Task: estimate the HSE06@PBE result for LiNbO3-type lithium tantalate.
Answer: theoretical widest DOS gap near the Fermi level EF 5.655 eV and theoretical energy separation between the highest filled and lowest empty states 5.655 eV
Experimentally, it has a band gap of 4.5 eV (UV absorption edge).

Q: What does HSE06 give for ordered AlP₀.₅As₀.₅ (space group P3m1)?
A: The theoretical widest DOS gap near the Fermi level EF is 2.320 eV and the theoretical energy separation between the highest filled and lowest empty states is 2.320 eV.

Task: estimate the mBJ result for ZnCd₂S₂Se (space group P3m1).
Answer: theoretical widest DOS gap near the Fermi level EF 2.518 eV and theoretical energy separation between the highest filled and lowest empty states 2.518 eV

Task: estimate the WC result for a neutral chlorine vacancy in lithium chloride (LiCl) (space group Immm) (under -2% of biaxial strain in the (110) plane, 32-atom cell).
Answer: theoretical widest DOS gap near the Fermi level EF 3.758 eV and theoretical energy separation between the highest filled and lowest empty states 1.107 eV
Measurements on undoped LiCl (phase not stated) find a band gap of 9.4 eV (minimum gap).

Task: estimate the PBE result for the neutral hydrogen interstitial in AgCsO (space group I4/mmm) (36-atom cell).
Answer: theoretical widest DOS gap near the Fermi level EF 1.303 eV and theoretical energy separation between the highest filled and lowest empty states 0.000 eV

Q: What does r²SCAN give for thiogallate-type cadmium thioaluminate?
A: The theoretical widest DOS gap near the Fermi level EF is 3.524 eV and the theoretical energy separation between the highest filled and lowest empty states is 3.524 eV.
When CdAl2S4 (I-4) is measured, the optical gap is 3.94 eV (assuming a direct transition, at 85 K, from optical transmittance and reflectance, on a single crystal).

Q: What does HSE06 give for SnMg₂SiN₄ (space group I-4)?
A: The theoretical widest DOS gap near the Fermi level EF is 3.429 eV and the theoretical energy separation between the highest filled and lowest empty states is 3.429 eV.

Q: What does HSEsol give for a two-dimensional structure of molybdenum trioxide (MoO₃)?
A: The theoretical widest DOS gap near the Fermi level EF is 3.186 eV and the theoretical energy separation between the highest filled and lowest empty states is 3.186 eV.